At the DFT-PBE level, the manganese iron cobalt boride Mn2Fe8Co7B2 (Cmmm) shows an E_form of -0.13 eV per atom. At the DFT (r2SCAN) level, intermetallic Hf3Co2PdSn3 (P-62m) shows a density of 11.40 g/cm3, a ΔE vs. competing phases of 115 meV atom⁻¹, a cohesion energy of 5.12 eV per atom and a density of states at the Fermi level of 0.04 per eV per atom. According to DFT (r2SCAN), intermetallic MgMn2Ni4Al (P4/mmm) has a density of 6.61 g/cm3, a ΔE vs. competing phases of 12 meV atom⁻¹ and a density of states at the Fermi level of 0.51 per eV per atom. At the r2SCAN+rVV10 level, BeP2O6 (P61) shows a theoretical E_gap of 7.05 eV. According to DFT (r2SCAN), alpha-ThSi2-type lanthanum digermanide has a Ge p-projected N(E_F) of 0.144 per eV per atom of any kind. According to hybrid DFT (HSE06), lithium thiogermanate (P4_2/nmc) has a theoretical minimum vertical gap between the valence and conduction bands of 4.33 eV. In the lab, Li4GeS4 (orthorhombic, Pnma) shows a band gap of 4.13 eV. According to r2SCAN+rVV10, the (110) surface of YPd2Sb (Fm-3m) has a WF of 3.54 eV. According to hybrid DFT (HSE06), GdFeO3-type bismuth manganite has a magnetic moment of 0.00 μ_B/atom. Experiment gives BiMnO3 (monoclinic distorted perovskite, C2/c) a saturation moment per atom of 0.72 μB (ceramic, 5 K, magnetometry). At the r2SCAN+U level, the palladium vanadium fluoride Pd3V2F12 (R-3) shows a maximum local magnetic moment of 1.41 Bohr magnetons and a volume magnetization μ_0M of 0.10 T. According to r2SCAN+rVV10, CuSeS (P2_13) has an E_form of -0.16 eV per atom. At the DD-r2SCANH with spin-orbit coupling level, barium fluorochloride (Pnma) shows a theoretical E_gap of 8.98 eV. At the r2SCAN+rVV10 level, the thallium lanthanum selenide TlLaSe4 (P4/nbm) shows an average volume per atom of 28.3 Å³/atom. At the DFT (r2SCAN) level, the barium beryllium oxide BaBe4O5 (Pmn2_1) shows a shear elastic modulus of 58 GPa and an elastic modulus of 148 GPa. At the r2SCAN+rVV10 level, the potassium copper ruthenium oxide KCuRu2O6 (C2/m) shows a density of 4.70 g/cm3, a cohesion energy of 4.73 eV per atom and a density of states at the Fermi level of 0.33 per eV per atom. According to DFT (r2SCAN), the ytterbium uranium tantalum germanide YbUTa3Ge4 (P2_1) has a density of 12.31 g/cm3, a ΔE vs. competing phases of 7 meV atom⁻¹, a cohesion energy of 5.74 eV per atom and a density of states at the Fermi level of 0.77 per eV per atom. According to PBEsol+DMFT at 600 K, paramagnetic, the radium iron ruthenium oxide Ra2FeRuO6 (P6_3mc) has a largest unscreened (instantaneous) local moment along one axis within DMFT of 4.65 Bohr magnetons, a maximum single-axis long-lived local moment of the paramagnetic phase from DMFT of 4.6 Bohr magnetons and a theoretical energy gap of the paramagnetic state from dynamical mean-field theory of 0.9 eV. At the DFT-PBEsol level, Yb3O4Br (Cmcm) shows a f-electron excitation energy to the unoccupied bands in the Hubbard-I approximation of 7.6 eV. According to r2SCAN+rVV10, the strontium manganese beryllium arsenide SrMnBeAs2 (P4/nmm) has an E_form of -0.82 eV per atom. At the DFT (r2SCAN) level, the sodium ruthenium phosphide NaRu2P2 (I4/mmm) shows a density of 6.15 g/cm3, a ΔE vs. competing phases of -154 meV atom⁻¹, a cohesion energy of 4.79 eV per atom and a density of states at the Fermi level of 0.47 per eV per atom. According to DFT-PBE, Cs2BaEuCl6 (Cmc21) has an E_form of -2.30 eV per atom. At the DFT-PBE level, potassium perchlorate (P6_222) shows an average volume per atom of 21.2 Å³/atom. As measured, KClO4 (Pnma) has a volume of 14.80 Å³/atom (120 K, diffraction). At the DFT-PBE level, Th2SbN2 (Cmce) shows an average volume per atom of 23.3 Å³/atom. In experiments on Th2SbN2 (I4/mmm), the volume is 22.25 Å³/atom (diffraction). At the DFT (r2SCAN) level, the manganese osmium nitride Mn3OsN (Pm-3m) shows a maximum local magnetic moment of 2.95 Bohr magnetons, a volume magnetization μ_0M of 0.00 T, a magnitude of the spin polarisation P at the Fermi energy of 0.0 % and an energetic preference for ferromagnetism over the lowest-lying alternative ordering of -212 meV per magnetic atom. According to DFT-PBE, the lanthanum nickel oxide La2NiO4 (Cmce) has a density of 6.91 g/cm3, a ΔE vs. competing phases of 78 meV atom⁻¹ and a cohesion energy of 6.28 eV per atom. When La2NiO4 (Fmmm) is measured, the density is 7.02 g/cm³ (powder, 298 K, from literature cell parameters, X-ray density). According to r2SCAN+U, vanadium sesquioxide (P-1) has a density of 3.55 g/cm3. In the lab, V2O3 (R-3c) shows a density of 4.87 g/cm³ (293 K). According to DFT-PBE, the barium gold germanide BaAu2Ge2 (I4/mmm) has an average volume per atom of 23.5 Å³/atom. At the r2SCAN+rVV10 level, the nickel chromium sulfide Ni3Cr2S6 (R-3) shows a density of 4.69 g/cm3 and a cohesion energy of 4.43 eV per atom. According to DFT (r2SCAN), titanium disilicide (I4/mmm) has a magnetic moment of 0.00 μ_B/atom. According to DFT-PBE, the gadolinium nickel silicide Gd2NiSi2 (C2/m) has a maximum local magnetic moment of 7.13 Bohr magnetons, a volume magnetization μ_0M of 1.76 T, a magnitude of the spin polarisation P at the Fermi energy of 21 % and an energetic preference for ferromagnetism over the lowest-lying alternative ordering of 1 meV per magnetic atom. At the DFT (r2SCAN) level, the sodium palladium hydride Na3PdH7 (R-3m) shows an E_form of -0.20 eV per atom. At the DFT (r2SCAN) level, the sodium rhodium selenide NaRhSe2 (P-3m1) shows a ΔE vs. competing phases of -59 meV atom⁻¹. According to DFT-PBE, intermetallic NbPt3 (P6_3/mmc) has an average volume per atom of 15.9 Å³/atom. As measured, NbPt3 (P21/m) has a volume of 15.35 Å³/atom (diffraction).